Relaxed structures from a DFT study of Ba on Y's site in YOF (R-3m)

They can include metastable forms and reference structures, such as a clean host or a free molecule. Learned potentials proposed many of the starting structures, and made any amorphous part.

A periodic cell (BaF22O22Y21, charge -1), relaxed in HSE06:
66
Lattice="7.5924 -6.5752 0 -7.5924 -2.1917 6.2998 -1.8981 -7.6711 -6.2998" pbc="T T T"
F 0.05 -8.787 -5.647
Y 3.794 -13.149 -4.573
Y -1.891 -9.881 -4.572
Y 1.921 -9.87 -4.578
O -1.892 -7.682 -4.171
O 0.047 -10.966 -4.032
O 3.821 -10.941 -4.03
O 1.921 -7.697 -4.029
O -1.898 -10.082 -2.365
O -3.983 -6.471 -2.357
O 0.19 -6.464 -2.353
O 0 -13.158 -2.301
O -5.715 -9.876 -2.323
O 1.909 -9.866 -2.33
O 5.693 -9.843 -2.307
Y -3.808 -10.983 -1.758
Y 0.017 -10.986 -1.761
Y 3.778 -10.936 -1.763
Y -5.72 -7.671 -1.761
Y 1.921 -7.671 -1.755
Y 0.011 -4.355 -1.753
Y 5.695 -7.676 -1.739
Ba -1.897 -7.672 -1.616
F -5.684 -12.069 -0.708
F -1.893 -12.095 -0.674
F 1.85 -12.04 -0.65
F -7.594 -8.767 -0.695
F 3.782 -8.768 -0.7
F -0.002 -2.179 -0.689
F -3.966 -8.854 -0.617
F 0.16 -8.859 -0.618
F 1.945 -5.453 -0.648
F -1.903 -5.294 -0.601
F -1.892 -14.229 0.67
F -3.771 -10.981 0.676
F -0.034 -10.962 0.707
F 1.902 -7.653 0.698
F 5.651 -7.697 0.659
F -5.723 -7.645 0.711
F -3.858 -4.379 0.698
F 0.035 -4.374 0.705
F 3.834 -4.384 0.678
F -1.906 -7.662 0.92
Y -1.898 -12.047 1.73
Y -7.582 -8.759 1.732
Y 3.777 -8.772 1.728
Y -5.718 -5.47 1.738
Y 1.909 -5.478 1.732
Y -3.811 -8.771 1.761
Y 0.001 -8.767 1.767
Y -1.908 -5.465 1.761
O -1.906 -9.867 2.311
O 1.875 -9.862 2.304
O -3.829 -6.558 2.312
O 0.017 -6.557 2.31
O 3.78 -6.599 2.271
O -7.61 -6.545 2.285
O -1.936 -3.293 2.268
O -3.792 -8.762 4.01
O -0.001 -8.762 4.015
O -5.698 -5.464 4.013
O -1.904 -5.491 4.005
Y -3.808 -6.574 4.558
Y 0 -6.568 4.564
Y -5.693 -3.281 4.562
F -1.896 -7.672 5.598

A periodic cell (BaF22O22Y21, net moment 1 μB), relaxed in HSE06:
66
Lattice="7.5924 -6.5752 0 -7.5924 -2.1917 6.2998 -1.8981 -7.6711 -6.2998" pbc="T T T"
F -0.063 -8.727 -5.58
Y 3.668 -13.07 -4.597
Y -1.895 -10.034 -4.582
Y 1.9 -9.841 -4.575
O -1.894 -7.688 -4.116
O 0.046 -10.989 -4.034
O 3.791 -10.915 -4.048
O 1.944 -7.677 -4.04
O -1.901 -10.079 -2.377
O -3.96 -6.471 -2.396
O 0.174 -6.475 -2.39
O -0.004 -13.164 -2.301
O -5.7 -9.871 -2.326
O 5.689 -9.854 -2.316
O 1.908 -9.849 -2.326
Y 0.025 -10.991 -1.752
Y 3.78 -10.929 -1.763
Y -5.714 -7.669 -1.772
Y 0.01 -4.355 -1.769
Y -3.817 -10.985 -1.744
Y 1.924 -7.665 -1.746
Y 5.702 -7.678 -1.729
Ba -1.895 -7.672 -1.585
F -5.725 -12.034 -0.671
F 1.866 -12.04 -0.675
F -7.562 -8.755 -0.693
F 3.819 -8.75 -0.677
F 1.921 -5.456 -0.664
F -0.002 -2.221 -0.681
F -1.886 -12.135 -0.649
F -3.958 -8.836 -0.618
F 0.151 -8.849 -0.619
F -1.904 -5.303 -0.604
F -1.89 -14.356 0.732
F -3.758 -10.97 0.669
F -0.024 -10.957 0.703
F 1.901 -7.655 0.693
F -5.697 -7.62 0.708
F 5.755 -7.645 0.72
F -3.86 -4.375 0.692
F 0.027 -4.416 0.715
F 3.801 -4.371 0.674
F -1.898 -7.674 0.902
Y -1.898 -12.038 1.731
Y 3.785 -8.775 1.729
Y -7.454 -8.677 1.71
Y 1.883 -5.51 1.738
Y -5.698 -5.44 1.735
Y -3.778 -8.775 1.767
Y 0.011 -8.774 1.778
Y -1.928 -5.491 1.773
O -1.891 -9.872 2.322
O 1.888 -9.845 2.313
O -3.828 -6.565 2.312
O -0.001 -6.573 2.328
O 3.765 -6.593 2.259
O -7.591 -6.527 2.271
O -1.937 -3.322 2.264
O -3.788 -8.766 4.013
O 0.003 -8.771 4.037
O -5.698 -5.455 4.005
O -1.919 -5.486 4.023
Y -3.822 -6.576 4.553
Y -0.006 -6.576 4.573
Y -5.688 -3.275 4.568
F -1.916 -7.664 5.604

A periodic cell (BaF22O22Y21, charge +3), relaxed in HSE06 with forces of up to 0.10 eV/Å left:
66
Lattice="7.5924 -6.5752 0 -7.5924 -2.1917 6.2998 -1.8981 -7.6711 -6.2998" pbc="T T T"
F 0.134 -8.774 -5.707
F 1.875 -12.024 -5.513
Y -1.682 -9.706 -4.944
Y 3.779 -13.23 -4.712
Y 1.882 -9.906 -4.437
O -1.845 -7.621 -4.299
O 1.926 -7.727 -4.023
O 3.82 -11.154 -3.854
O -0.094 -10.821 -3.833
O -2.782 -10.02 -2.97
O -3.945 -6.349 -2.462
O 0.17 -6.509 -2.356
O 2.002 -9.881 -2.251
O 5.715 -9.847 -2.279
O 0.061 -13.157 -2.242
Y -5.728 -7.734 -1.765
Y 5.68 -7.657 -1.784
Ba -1.907 -7.705 -1.716
Y 1.917 -7.663 -1.744
Y 0.041 -4.41 -1.747
Y 0.253 -11.065 -1.596
Y 3.89 -10.863 -1.58
Y -4.057 -11.131 -1.407
F -1.887 -11.548 -0.976
F 0.031 -2.143 -0.816
F 0.052 -8.953 -0.689
F -7.591 -8.78 -0.74
F -5.787 -12.164 -0.638
F 2.063 -11.997 -0.557
F -3.913 -8.973 -0.58
F 3.779 -8.74 -0.647
F -1.895 -5.41 -0.597
F 1.912 -5.428 -0.612
F -1.95 -13.981 0.522
F -0.005 -11.067 0.721
F 5.676 -7.821 0.709
F -5.696 -7.659 0.661
F 1.842 -7.643 0.684
F -0.023 -4.284 0.74
F -3.8 -11.266 0.815
F -1.894 -7.688 0.862
F -3.519 -4.219 0.947
Y -0.032 -8.782 1.734
Y -7.506 -8.73 1.71
Y 3.611 -8.671 1.675
Y -1.82 -12.068 1.81
Y -3.813 -8.791 1.783
Y -1.885 -5.64 1.758
Y -5.691 -5.509 1.785
Y 1.875 -5.418 1.77
O 1.847 -9.862 2.242
O -1.916 -9.894 2.286
O -7.573 -6.58 2.308
O -3.804 -6.61 2.307
O 3.761 -6.587 2.281
O 0.038 -6.549 2.307
O -1.598 -3.112 2.542
O -3.8 -2.263 3.934
O -3.812 -8.778 4.018
O -0.027 -8.736 3.973
O -5.687 -5.48 3.998
O -1.926 -5.471 4.009
Y 0.013 -6.585 4.541
Y -5.728 -3.279 4.471
Y -3.844 -6.614 4.565
F -1.923 -7.702 5.605

A periodic cell (BaF22O22Y21, net moment 1 μB), relaxed in HSE06 with forces of up to 0.12 eV/Å left:
66
Lattice="7.5924 -6.5752 0 -7.5924 -2.1917 6.2998 -1.8981 -7.6711 -6.2998" pbc="T T T"
F 0.048 -8.803 -5.644
Y 3.816 -13.244 -4.724
Y -1.893 -9.904 -4.576
Y 1.871 -9.868 -4.57
O -1.896 -7.702 -4.198
O 0.045 -10.973 -4.027
O 1.916 -7.69 -4.044
O 3.782 -11.098 -3.937
O 3.651 -12.875 -2.491
O -1.895 -10.074 -2.365
O 0.177 -6.459 -2.365
O 0.015 -13.158 -2.31
O -5.721 -9.857 -2.316
O 1.917 -9.837 -2.329
O 5.67 -9.832 -2.326
Y -3.805 -10.989 -1.762
Y 0.017 -10.975 -1.757
Y -5.756 -7.673 -1.768
Y 5.706 -7.66 -1.774
Y 1.916 -7.643 -1.764
Y 0.011 -4.352 -1.753
Y 3.787 -10.826 -1.641
Ba -1.903 -7.654 -1.646
F -5.689 -12.06 -0.724
F -1.886 -12.088 -0.682
F 1.895 -12.05 -0.678
F -7.593 -8.752 -0.708
F 3.779 -8.727 -0.692
F 1.94 -5.445 -0.663
F -0.008 -2.179 -0.709
F -3.96 -8.845 -0.625
F 0.145 -8.838 -0.629
F -1.918 -5.282 -0.599
F 5.649 -7.717 0.635
F -1.923 -14.213 0.667
F -3.782 -11.1 0.743
F -0.019 -10.979 0.693
F -5.732 -7.637 0.695
F 1.915 -7.64 0.704
F -3.862 -4.352 0.701
F 0.038 -4.374 0.702
F 3.849 -4.377 0.654
F -1.904 -7.658 0.905
Y -1.856 -12.049 1.728
Y -7.575 -8.761 1.72
Y 0.009 -8.755 1.749
Y 3.771 -8.773 1.747
Y -5.716 -5.471 1.739
Y 1.917 -5.481 1.717
Y -3.807 -8.764 1.755
Y -1.898 -5.474 1.762
O -1.895 -9.875 2.281
O 1.876 -9.86 2.3
O -3.83 -6.553 2.294
O 3.815 -6.596 2.285
O -7.612 -6.545 2.284
O 0.028 -6.547 2.302
O -1.941 -3.297 2.277
O -3.788 -8.754 3.988
O 0 -8.754 3.997
O -5.706 -5.465 4
O -1.901 -5.493 4
Y -3.818 -6.562 4.54
Y 0.006 -6.56 4.544
Y -5.701 -3.282 4.558
F -1.888 -7.684 5.567

A periodic cell (BaF22O22Y21, charge +2, net moment 1 μB), relaxed in HSE06 with forces of up to 0.20 eV/Å left:
66
Lattice="7.5924 -6.5752 0 -7.5924 -2.1917 6.2998 -1.8981 -7.6711 -6.2998" pbc="T T T"
F 0.143 -8.766 -5.719
F 1.848 -12.019 -5.483
Y -1.671 -9.675 -4.944
Y 3.749 -13.133 -4.567
Y 1.931 -9.89 -4.467
O -1.846 -7.593 -4.294
O 3.862 -10.991 -3.984
O 1.921 -7.714 -4.012
O -0.104 -10.807 -3.836
O -2.795 -10.005 -2.99
O -3.973 -6.548 -2.352
O 1.994 -9.903 -2.284
O 5.731 -9.863 -2.274
O 0.171 -6.509 -2.346
O 0.05 -13.154 -2.234
Y 3.872 -10.987 -1.758
Y -5.691 -7.747 -1.764
Ba -1.884 -7.739 -1.701
Y 1.91 -7.685 -1.743
Y 5.666 -7.682 -1.747
Y 0.039 -4.412 -1.749
Y 0.253 -11.064 -1.603
Y -4.059 -11.121 -1.427
F -1.893 -11.503 -0.995
F 0.043 -2.149 -0.813
F 0.085 -8.965 -0.672
F -7.587 -8.808 -0.743
F 3.765 -8.809 -0.666
F -5.764 -12.176 -0.634
F 2.056 -11.959 -0.55
F -3.926 -8.967 -0.59
F -1.902 -5.417 -0.601
F 1.916 -5.422 -0.605
F -1.847 -13.967 0.501
F -0.009 -11.061 0.721
F 5.671 -7.83 0.704
F -5.697 -7.647 0.664
F 1.831 -7.647 0.669
F -0.031 -4.279 0.745
F -3.805 -11.1 0.765
F -1.899 -7.702 0.865
F -3.526 -4.242 1.027
Y 3.608 -8.669 1.644
Y -0.044 -8.795 1.744
Y -7.51 -8.707 1.714
Y -1.897 -5.653 1.749
Y -1.856 -12.058 1.803
Y -3.819 -8.804 1.783
Y -5.684 -5.506 1.782
Y 1.86 -5.412 1.78
O 1.835 -9.855 2.245
O -1.924 -9.884 2.316
O -7.567 -6.569 2.318
O -3.801 -6.631 2.325
O 0.031 -6.564 2.31
O 3.719 -6.589 2.262
O -1.59 -3.107 2.514
O -3.791 -2.29 3.909
O -3.813 -8.796 4.041
O -0.035 -8.748 3.987
O -5.671 -5.473 4.002
O -1.921 -5.471 4.006
Y -5.722 -3.277 4.467
Y -3.837 -6.632 4.578
Y 0.013 -6.603 4.553
F -1.922 -7.678 5.652

A periodic cell (BaF22O22Y21, charge +1), relaxed in DD-RSH-CAM with forces of up to 0.31 eV/Å left:
66
Lattice="7.5924 -6.5752 0 -7.5924 -2.1917 6.2998 -1.8981 -7.6711 -6.2998" pbc="T T T"
F 0.102 -8.824 -5.68
F 1.864 -12.024 -5.491
Y -1.771 -9.733 -4.859
Y 3.768 -13.149 -4.559
Y 1.93 -9.895 -4.489
O -1.822 -7.572 -4.298
O 3.86 -10.986 -3.979
O 1.947 -7.72 -4.016
O -0.091 -10.838 -3.836
O -3.012 -9.893 -3.074
O 1.999 -9.894 -2.288
O 5.73 -9.858 -2.283
O -3.973 -6.53 -2.341
O 0.198 -6.522 -2.336
O 0.054 -13.172 -2.232
Y 3.868 -10.981 -1.742
Ba -1.915 -7.78 -1.714
Y -5.69 -7.746 -1.75
Y 1.941 -7.687 -1.727
Y 5.679 -7.677 -1.741
Y 0.038 -4.421 -1.745
Y 0.25 -11.074 -1.626
Y -4.013 -11.087 -1.53
F -1.868 -11.48 -1.007
F 0.018 -2.159 -0.772
F -5.739 -12.15 -0.662
F 0.103 -8.967 -0.665
F -7.604 -8.806 -0.691
F 3.793 -8.802 -0.663
F 2.007 -11.984 -0.574
F -3.94 -8.954 -0.558
F -1.877 -5.407 -0.614
F 1.95 -5.449 -0.609
F -1.863 -13.93 0.486
F -3.792 -11.113 0.723
F 0.001 -11.053 0.729
F 1.867 -7.671 0.69
F 5.674 -7.73 0.65
F -5.69 -7.641 0.692
F 0.03 -4.314 0.711
F -1.876 -7.667 0.89
F -3.633 -4.319 0.902
Y -7.502 -8.721 1.724
Y 3.717 -8.721 1.711
Y -1.864 -12.056 1.796
Y -3.795 -8.781 1.784
Y -0.007 -8.783 1.752
Y -1.875 -5.562 1.78
Y -5.675 -5.497 1.782
Y 1.887 -5.435 1.782
O -1.908 -9.877 2.307
O 1.86 -9.868 2.276
O -7.57 -6.572 2.321
O -3.787 -6.604 2.341
O 0.04 -6.552 2.314
O 3.745 -6.604 2.276
O -1.808 -3.166 2.376
O -3.793 -8.788 4.034
O -0.024 -8.752 3.992
O -5.679 -5.488 4.015
O -1.902 -5.499 4.027
O -3.859 -2.26 3.976
Y -5.727 -3.29 4.515
Y -3.813 -6.62 4.587
Y 0.016 -6.608 4.558
F -1.911 -7.664 5.649

A periodic cell (BaF22O22Y21, net moment 1 μB), relaxed in DD-RSH-CAM:
66
Lattice="7.5924 -6.5752 0 -7.5924 -2.1917 6.2998 -1.8981 -7.6711 -6.2998" pbc="T T T"
F 0.045 -8.802 -5.636
Y 3.836 -13.172 -4.73
Y -1.885 -9.896 -4.581
Y 1.919 -9.876 -4.578
O -1.907 -7.678 -4.174
O 1.954 -14.209 -3.958
O 0.06 -10.977 -4.025
O 3.803 -11.027 -3.969
O 1.925 -7.688 -4.036
O -1.888 -10.086 -2.37
O 0.185 -6.462 -2.357
O -0.005 -13.176 -2.296
O -5.736 -9.877 -2.318
O 1.919 -9.837 -2.327
O 5.682 -9.821 -2.317
O -3.943 -6.491 -2.331
Y -3.805 -10.996 -1.762
Y 0.023 -10.993 -1.759
Y 5.707 -7.655 -1.771
Y 1.928 -7.641 -1.763
Y 0.009 -4.35 -1.763
Y 3.797 -10.805 -1.71
Y -5.817 -7.754 -1.701
Ba -1.858 -7.699 -1.619
F -5.69 -12.069 -0.724
F -1.902 -12.098 -0.687
F 1.896 -12.056 -0.714
F -7.61 -8.783 -0.696
F 3.785 -8.74 -0.71
F 1.944 -5.441 -0.661
F -0.007 -2.178 -0.704
F -3.97 -8.836 -0.634
F 0.168 -8.838 -0.618
F -1.939 -5.298 -0.636
F -1.903 -14.226 0.649
F 5.643 -7.682 0.639
F 3.848 -4.388 0.649
F -3.779 -11.016 0.69
F -0.021 -10.979 0.684
F -5.751 -7.643 0.693
F 1.951 -7.624 0.723
F 0.028 -4.37 0.696
F -3.863 -4.34 0.684
F -1.904 -7.655 0.916
Y -1.9 -12.056 1.72
Y -7.577 -8.758 1.733
Y 3.785 -8.757 1.743
Y -5.726 -5.46 1.721
Y -1.911 -5.463 1.745
Y 1.921 -5.471 1.728
Y -3.803 -8.765 1.752
Y 0.007 -8.761 1.756
O -1.9 -9.873 2.287
O 1.878 -9.853 2.296
O -7.625 -6.546 2.28
O -3.842 -6.547 2.284
O 0.023 -6.545 2.294
O -1.94 -3.283 2.27
O -0.003 -8.756 3.994
O -3.785 -8.748 3.987
O -5.714 -5.463 3.989
O -1.912 -5.488 3.981
Y -3.826 -6.559 4.529
Y -0.013 -6.558 4.534
Y -5.713 -3.301 4.557
F -1.888 -7.669 5.572

A periodic cell (BaF22O22Y21, charge -1), relaxed in DD-RSH-CAM with forces of up to 0.12 eV/Å left:
66
Lattice="7.5924 -6.5752 0 -7.5924 -2.1917 6.2998 -1.8981 -7.6711 -6.2998" pbc="T T T"
F 0.052 -8.79 -5.647
Y 3.792 -13.149 -4.571
Y -1.891 -9.884 -4.57
Y 1.921 -9.869 -4.578
O -1.891 -7.684 -4.184
O 0.051 -10.969 -4.033
O 3.821 -10.938 -4.031
O 1.927 -7.696 -4.028
O -1.898 -10.097 -2.37
O -3.997 -6.462 -2.361
O 0.203 -6.456 -2.357
O 0.001 -13.16 -2.303
O -5.715 -9.877 -2.325
O 1.91 -9.864 -2.332
O 5.692 -9.843 -2.308
Y -3.806 -10.984 -1.758
Y 0.015 -10.987 -1.762
Y 3.776 -10.936 -1.765
Y -5.719 -7.671 -1.763
Y 1.92 -7.669 -1.754
Y 0.012 -4.356 -1.755
Y 5.696 -7.676 -1.738
Ba -1.899 -7.673 -1.622
F -5.681 -12.07 -0.711
F -1.892 -12.1 -0.674
F 1.844 -12.036 -0.65
F -7.592 -8.767 -0.699
F 3.779 -8.768 -0.704
F -0.002 -2.181 -0.692
F -3.971 -8.856 -0.613
F 0.165 -8.861 -0.616
F 1.949 -5.448 -0.647
F -1.903 -5.286 -0.599
F -1.89 -14.229 0.671
F -3.77 -10.983 0.678
F -0.036 -10.961 0.714
F 1.904 -7.652 0.7
F 5.649 -7.699 0.658
F -5.726 -7.642 0.715
F -3.862 -4.377 0.7
F 0.037 -4.374 0.708
F 3.838 -4.383 0.681
F -1.906 -7.663 0.936
Y -1.897 -12.047 1.73
Y -7.579 -8.757 1.733
Y 3.778 -8.773 1.727
Y -5.718 -5.469 1.738
Y 1.907 -5.48 1.732
Y -3.809 -8.769 1.762
Y 0 -8.766 1.769
Y -1.91 -5.468 1.761
O -1.907 -9.868 2.316
O 1.873 -9.859 2.306
O -3.833 -6.557 2.316
O 0.018 -6.557 2.314
O 3.778 -6.601 2.27
O -7.61 -6.542 2.287
O -1.94 -3.299 2.269
O -3.792 -8.763 4.008
O 0 -8.764 4.013
O -5.7 -5.461 4.012
O -1.905 -5.492 4.003
Y -3.81 -6.575 4.558
Y 0 -6.567 4.565
Y -5.691 -3.28 4.563
F -1.896 -7.672 5.595

A periodic cell (BaF22O22Y21, net moment 1 μB), relaxed in DD-RSH-CAM:
66
Lattice="7.5924 -6.5752 0 -7.5924 -2.1917 6.2998 -1.8981 -7.6711 -6.2998" pbc="T T T"
F -0.06 -8.729 -5.58
Y 3.66 -13.065 -4.6
Y -1.895 -10.045 -4.584
Y 1.9 -9.838 -4.576
O -1.894 -7.689 -4.134
O 0.047 -10.993 -4.035
O 3.789 -10.913 -4.049
O 1.947 -7.674 -4.04
O -1.901 -10.087 -2.382
O -3.967 -6.467 -2.402
O 0.18 -6.471 -2.395
O -0.003 -13.164 -2.303
O -5.7 -9.871 -2.329
O 5.689 -9.855 -2.318
O 1.909 -9.848 -2.329
Y 0.025 -10.993 -1.753
Y 3.778 -10.928 -1.765
Y -5.715 -7.668 -1.774
Y 0.011 -4.354 -1.771
Y -3.817 -10.986 -1.744
Y 1.924 -7.664 -1.746
Y 5.702 -7.679 -1.728
Ba -1.896 -7.672 -1.576
F -5.724 -12.034 -0.673
F 1.863 -12.038 -0.676
F -7.559 -8.754 -0.694
F 3.818 -8.751 -0.679
F 1.923 -5.454 -0.663
F -0.002 -2.224 -0.681
F -1.885 -12.138 -0.648
F 0.155 -8.851 -0.617
F -3.963 -8.838 -0.615
F -1.904 -5.298 -0.6
F -1.89 -14.354 0.733
F -3.757 -10.97 0.669
F -0.024 -10.956 0.706
F 1.902 -7.654 0.695
F -5.698 -7.618 0.711
F 5.752 -7.647 0.72
F -3.863 -4.374 0.694
F 0.028 -4.417 0.718
F 3.803 -4.37 0.674
F -1.898 -7.674 0.916
Y -1.897 -12.036 1.731
Y 3.784 -8.775 1.729
Y -7.446 -8.671 1.706
Y 1.882 -5.512 1.737
Y -5.698 -5.437 1.733
Y -3.776 -8.775 1.769
Y 0.011 -8.774 1.78
Y -1.929 -5.493 1.775
O -1.891 -9.873 2.325
O 1.887 -9.845 2.315
O -3.829 -6.565 2.315
O 0 -6.573 2.331
O 3.762 -6.592 2.257
O -7.588 -6.524 2.27
O -1.938 -3.326 2.264
O -3.788 -8.767 4.013
O 0.004 -8.772 4.037
O -5.698 -5.455 4.005
O -1.92 -5.486 4.022
Y -3.822 -6.576 4.553
Y -0.006 -6.576 4.575
Y -5.688 -3.275 4.568
F -1.917 -7.663 5.604

A periodic cell (BaF22O22Y21, charge +3), relaxed in DD-RSH-CAM with forces of up to 0.27 eV/Å left:
66
Lattice="7.5924 -6.5752 0 -7.5924 -2.1917 6.2998 -1.8981 -7.6711 -6.2998" pbc="T T T"
F 0.132 -8.781 -5.713
F 1.882 -12.028 -5.507
Y -1.677 -9.701 -4.95
Y 3.78 -13.233 -4.71
Y 1.884 -9.914 -4.437
O -1.838 -7.623 -4.303
O 1.931 -7.735 -4.025
O 3.818 -11.165 -3.845
O -0.093 -10.814 -3.839
O -2.802 -10.019 -2.982
O -3.95 -6.347 -2.454
O 0.184 -6.505 -2.351
O 2.003 -9.875 -2.253
O 5.72 -9.845 -2.279
O 0.064 -13.156 -2.238
Y -5.741 -7.752 -1.766
Y 5.682 -7.655 -1.78
Ba -1.895 -7.694 -1.705
Y 1.921 -7.661 -1.743
Y 0.047 -4.411 -1.745
Y 0.253 -11.062 -1.598
Y 3.889 -10.856 -1.584
Y -4.055 -11.134 -1.401
F -1.888 -11.519 -1.001
F 0.036 -2.139 -0.813
F 0.058 -8.961 -0.679
F -7.59 -8.782 -0.743
F -5.778 -12.168 -0.642
F 2.059 -11.98 -0.555
F -3.92 -8.981 -0.579
F 3.779 -8.742 -0.645
F -1.899 -5.399 -0.59
F 1.92 -5.42 -0.604
F -1.961 -13.964 0.507
F -0.011 -11.079 0.72
F 5.679 -7.819 0.708
F -5.705 -7.66 0.657
F 1.845 -7.644 0.685
F -0.018 -4.274 0.737
F -3.801 -11.278 0.808
F -1.895 -7.692 0.877
F -3.507 -4.21 0.957
Y -0.034 -8.787 1.736
Y -7.498 -8.733 1.718
Y 3.6 -8.671 1.673
Y -1.824 -12.073 1.812
Y -3.815 -8.789 1.782
Y -1.893 -5.65 1.757
Y -5.696 -5.513 1.781
Y 1.874 -5.412 1.773
O 1.843 -9.866 2.242
O -1.92 -9.898 2.291
O -7.576 -6.581 2.312
O -3.809 -6.612 2.306
O 3.757 -6.593 2.282
O 0.036 -6.549 2.304
O -1.585 -3.099 2.536
O -3.799 -2.274 3.934
O -3.808 -8.78 4.014
O -0.026 -8.738 3.972
O -5.688 -5.478 3.995
O -1.931 -5.467 4.006
Y 0.012 -6.587 4.536
Y -5.728 -3.281 4.47
Y -3.845 -6.616 4.563
F -1.923 -7.705 5.61

A periodic cell (BaF22O22Y21, charge +2, net moment 1 μB), relaxed in DD-RSH-CAM with forces of up to 0.15 eV/Å left:
66
Lattice="7.5924 -6.5752 0 -7.5924 -2.1917 6.2998 -1.8981 -7.6711 -6.2998" pbc="T T T"
F 0.098 -8.787 -5.689
F 1.847 -12.016 -5.506
Y -1.768 -9.732 -4.851
Y 3.755 -13.14 -4.572
Y 1.909 -9.87 -4.478
O -1.834 -7.575 -4.283
O 3.855 -10.977 -3.994
O 1.842 -7.632 -3.933
O -0.075 -10.833 -3.839
O -2.92 -9.959 -3.018
O -3.964 -6.538 -2.35
O 2.016 -9.902 -2.282
O 5.739 -9.834 -2.286
O 0.174 -6.559 -2.305
O 0.049 -13.161 -2.241
Y 3.887 -11.004 -1.755
Y -5.69 -7.731 -1.77
Ba -1.97 -7.825 -1.711
Y 2.038 -7.772 -1.655
Y 5.701 -7.65 -1.75
Y 0.028 -4.295 -1.711
Y 0.238 -11.078 -1.621
Y -4.018 -11.1 -1.506
F -1.882 -11.571 -0.924
F 0.027 -2.141 -0.777
F -5.752 -12.145 -0.65
F 0.105 -8.952 -0.68
F -7.606 -8.802 -0.728
F 3.812 -8.823 -0.66
F 1.904 -5.467 -0.651
F -1.815 -5.436 -0.675
F 2.018 -11.966 -0.577
F -3.943 -8.949 -0.555
F -1.819 -13.977 0.505
F -5.715 -7.637 0.649
F 0.005 -11.08 0.744
F 1.887 -7.68 0.681
F 5.68 -7.736 0.654
F 0.026 -4.287 0.698
F -3.846 -11.06 0.771
F -1.892 -7.665 0.881
F -3.582 -4.317 0.898
Y -7.577 -8.723 1.554
Y -0.01 -8.78 1.746
Y 3.737 -8.726 1.724
Y -1.868 -12.051 1.791
Y -3.82 -8.775 1.801
Y -1.878 -5.571 1.774
Y -5.679 -5.511 1.78
Y 1.888 -5.432 1.772
O -1.913 -9.87 2.3
O 1.871 -9.871 2.261
O -3.802 -6.611 2.344
O 3.746 -6.597 2.266
O 0.041 -6.545 2.302
O -7.561 -6.649 2.367
O -1.767 -3.152 2.413
O -0.014 -8.737 3.98
O -5.687 -5.466 4.014
O -1.92 -5.501 4.021
O -3.838 -2.252 3.975
O -3.784 -8.803 4.053
Y 0.001 -6.584 4.537
Y -5.713 -3.283 4.487
Y -3.83 -6.619 4.592
F -1.907 -7.656 5.648

A periodic cell (BaF22O22Y21, charge +2, net moment 1 μB), relaxed in HSE06 with forces of up to 0.20 eV/Å left:
66
Lattice="7.5924 -6.5752 0 -7.5924 -2.1917 6.2998 -1.8981 -7.6711 -6.2998" pbc="T T T"
F 0.116 -8.79 -5.671
F 1.821 -12.013 -5.488
Y -1.774 -9.734 -4.869
Y 3.742 -13.149 -4.565
Y 1.886 -9.908 -4.458
O -1.857 -7.565 -4.314
O 3.842 -10.979 -4.003
O 1.795 -7.596 -3.905
O -0.103 -10.826 -3.812
O -2.982 -9.915 -3.049
O 0.301 -6.647 -2.467
O 2.012 -9.893 -2.274
O 5.741 -9.856 -2.291
O -3.94 -6.542 -2.343
O 0.035 -13.156 -2.223
Y -5.675 -7.731 -1.755
Y 0.056 -4.389 -1.773
Y 3.895 -11.007 -1.744
Ba -1.911 -7.839 -1.743
Y 5.698 -7.677 -1.745
Y 0.234 -11.071 -1.601
Y 2.025 -7.751 -1.597
Y -4.025 -11.082 -1.495
F -1.897 -11.465 -0.884
F 0.032 -2.181 -0.787
F -7.608 -8.809 -0.736
F -1.764 -5.47 -0.708
F -5.757 -12.162 -0.647
F 2.018 -11.995 -0.589
F -3.919 -8.929 -0.562
F 0.122 -8.946 -0.643
F 3.823 -8.824 -0.641
F 1.905 -5.484 -0.634
F -1.823 -13.944 0.49
F 0.016 -11.056 0.748
F 1.883 -7.668 0.714
F 5.674 -7.728 0.652
F -5.697 -7.641 0.668
F 0.03 -4.313 0.711
F -3.925 -11.002 0.823
F -3.59 -4.345 0.836
F -1.891 -7.664 0.861
Y -7.619 -8.669 1.557
Y 3.746 -8.73 1.737
Y -1.886 -12.029 1.787
Y -0.01 -8.787 1.752
Y -3.793 -8.74 1.797
Y -1.86 -5.557 1.774
Y -5.671 -5.499 1.772
Y 1.876 -5.436 1.797
O -1.918 -9.861 2.299
O 1.886 -9.877 2.264
O -7.591 -6.588 2.322
O -3.78 -6.596 2.345
O 0.036 -6.561 2.309
O 3.741 -6.598 2.283
O -1.795 -3.18 2.38
O -3.785 -8.803 4.047
O -0.018 -8.76 3.989
O -5.677 -5.496 4.004
O -1.898 -5.485 4.032
O -3.842 -2.259 3.988
Y -0.001 -6.607 4.539
Y -5.718 -3.299 4.496
Y -3.812 -6.619 4.589
F -1.91 -7.65 5.652
